Calculated properties

| crystal | symmetry | experiment | theory | remark | result |
|---|---|---|---|---|---|
| cubic iron(II,III) oxide (110)/cubic indium phosphide (110) interface | - | - | r2SCAN+rVV10 | this method failed a lab check: work of separation | work of separation 1.09 J m-2 |
| (103)-oriented GdCuAs2 surface | No. 129 | - | r²SCAN | - | surface energy σ 1.00 J m-2 |
| Ga0.5In0.5P/In0.5Al0.375Ga0.125As0.9375P0.0625 heterostructure, (001) orientation, at the in-plane lattice constant of GaAs | - | - | HSE06 + spin-orbit coupling | - | CBM of the second layer relative to the first layer -0.174 eV; VBM of the first layer relative to the second layer -0.403 eV; calculated band gap of the first layer 1.94 eV; calculated band gap of the second layer 1.36 eV |
| Ti2CCl2 contact to monolayer lead iodide | - | - | r2SCAN+rVV10 | - | unrelaxed interfacial cleavage energy 0.175 J m-2; height of the monolayer above the substrate surface 3.53 Å; WF of the contact 4.88 eV; vacuum level shift on adding the 2D layer 0.0260 eV |
| copper/CdZnTe2 (001) | - | - | r²SCAN | - | interfacial energy σ 1.10 J m-2 |
| cubic germanium (110)/tetragonal cadmium tin phosphide (110) interface | - | - | r2SCAN+rVV10 with HSE06 band edges | - | VBM of the film relative to the substrate 0.803 eV; CBM of the film relative to the substrate 0.275 eV |
| I-42d ZnGeP2(110) on I-42d CuGaSe2(110) | - | - | r2SCAN+rVV10 | - | work of separation 1.57 J m-2; shortest nearest-neighbor distance across the interface 2.22 Å; interface dipole potential step ΔV 0.142 eV |
| tetragonal Ag2BaGeS4 (110)/triclinic In4Sn3O12 (001) interface | - | - | r2SCAN+rVV10 with HSE06 band edges | - | VBM of the film relative to the substrate 2.90 eV; CBM of the film relative to the substrate 1.74 eV |
| orthorhombic chromium monoboride (111)/CsCl-type thorium monotelluride (110) interface | - | - | r2SCAN+rVV10 | - | work of separation 2.56 J m-2; shortest nearest-neighbor distance across the interface 2.45 Å; contact potential Vc 2.54 eV |
| LaTiGe3 | No. 194 | - | r²SCAN | - | ρ_calc 6.58 g cm⁻³; E_hull (compound itself excluded from the hull) -55 meV/atom; cohesive energy Ec 4.83 eV/atom; density of states at the Fermi level 0.25 per eV per atom |
| P4/nmm SmSF(001) on F-43m BP(110) | - | - | r2SCAN+rVV10 with HSE06 band edges | 4f levels left out | VBM of the film relative to the substrate -1.64 eV; CBM of the film relative to the substrate -1.55 eV |
| P-3m1 ZrSe2(0001) on R-3c InF3(0001) | - | - | r2SCAN+rVV10 with HSE06 band edges | - | VBM of the film relative to the substrate 5.06 eV; CBM of the film relative to the substrate -0.534 eV |
| Fd-3m ScNi2(111) on R-3m B6O(0001) | - | - | r2SCAN+rVV10 | - | shortest nearest-neighbor distance across the interface 2.02 Å; interface dipole potential step ΔV -0.326 eV |
| P63/mmc MoSe2(0001) on P312 SrGeTeO6(0001) | - | - | r2SCAN+rVV10 | - | work of separation 0.318 J m-2; shortest nearest-neighbor distance across the interface 3.14 Å; interface dipole potential step ΔV 0.426 eV |
| fcc gold (111)/hexagonal lanthanum (0001) interface | - | - | r2SCAN+rVV10 | - | work of separation 2.98 J m-2; shortest nearest-neighbor distance across the interface 2.96 Å; contact potential Vc 1.88 eV |
| cubic SrTl (110)/wurtzite-derived Zn2PN3 (100) interface, coincidence cell 2 | - | - | r2SCAN+rVV10 | this method failed a lab check: work of separation | work of separation 1.34 J m-2 |
| cubic strontium sulfide (100)/chalcopyrite zinc tin antimonide (100) interface, coincidence cell 3 | - | - | r2SCAN+rVV10 | - | work of separation 0.186 J m-2; shortest nearest-neighbor distance across the interface 3.50 Å; interface dipole potential step ΔV -0.322 eV |
| alpha-MoSi2 | I4/mmm | formation enthalpy -31.48 kcal/mol (298 K) | r²SCAN | - | heat of formation -0.47 eV/atom |
| In0.875Al0.125As0.4375Sb0.5625/Ga0.6875In0.3125Sb heterostructure, (110) orientation, at the in-plane lattice constant of Ga0.6875In0.3125Sb | - | - | HSE06 + spin-orbit coupling | - | CBM of the second layer relative to the first layer 0.267 eV; VBM of the first layer relative to the second layer -0.230 eV; calculated band gap of the first layer 0.248 eV; calculated band gap of the second layer 0.285 eV |
| Sb(0001) on Al2O3(0001) (corundum structure) | - | - | r2SCAN+rVV10 | this method failed a lab check: a work of adhesion's change between two substrates | work of separation 0.430 J m-2; work of adhesion Wad (at most 2γ_metal) 0.429 J m-2 |
| tantalum nitride (10-10) [P-62m]/body-centered tetragonal indium (101) interface | - | - | r2SCAN+rVV10 | - | work of separation 2.46 J m-2; shortest nearest-neighbor distance across the interface 2.43 Å |
| Fm-3m NiSi2(110) on Fm-3m HoS(100) | - | - | r2SCAN+rVV10 | - | work of separation 2.01 J m-2; shortest nearest-neighbor distance across the interface 2.73 Å; contact potential Vc 2.22 eV |
| platinum (111) on a polar orthorhombic hafnia-type zirconia (110) substrate | - | - | r2SCAN+rVV10 | - | interfacial spacing d 2.12 Å |
| P21/c SrNb2O6(011) on P21/c TaON(111) | - | - | r2SCAN+rVV10 with HSE06 band edges | - | VBM of the film relative to the substrate -0.825 eV; CBM of the film relative to the substrate 0.608 eV |
| silver (001) on a polar orthorhombic hafnia-type hafnium oxide (100) substrate | - | - | r2SCAN+rVV10 | this method failed a lab check: a work of adhesion's change between two substrates | work of separation 0.710 J m-2; work of adhesion Wad (at most 2γ_metal) 0.713 J m-2; contact angle θ 117 degrees |
| platinum ditelluride/MoSi2N4 bilayer | - | - | r2SCAN+rVV10 with HSE06 band edges | this method failed a lab check: barrier for holes | VBM of the bottom layer relative to the top layer -1.50 eV |
| Fm-3m Co2FeAl(110) on P-4m2 Ga2AsP(100) [zincblende (110)] | - | - | r2SCAN+rVV10 | - | shortest nearest-neighbor distance across the interface 2.17 Å; interface dipole potential step ΔV 0.539 eV |
| cubic germanium (100)/cubic zinc gallate (100) interface | - | - | r2SCAN+rVV10 | - | work of separation 1.45 J m-2; shortest nearest-neighbor distance across the interface 1.83 Å; interface dipole potential step ΔV -0.691 eV |
| MgHgSn2P4 | No. 82 | - | an estimate of the branch point (r2SCAN) | - | branch-point energy EBP above the valence-band edge 0.42 eV |
| PbSb2O6 | No. 162 | optical gap 3.54 eV (taking the edge as indirect, at an unstated temperature, by diffuse reflectance, on a powder) | HSE06 | - | calculated band gap 3.34 eV |
| orthorhombic Na2PtO2 (001)/trirutile magnesium antimonate (100) interface | - | - | r2SCAN+rVV10 | - | work of separation 1.65 J m-2; shortest nearest-neighbor distance across the interface 2.16 Å; interface dipole potential step ΔV -4.74 eV |
| rhombohedral thallium(I) oxide (0001) covered by fcc platinum (111) | - | - | r2SCAN+rVV10 with HSE06 band edges | this method failed a lab check: a barrier's change between two metals on one substrate | Ec − EF at the interface -0.168 eV; EF − Ev at the interface 1.13 eV |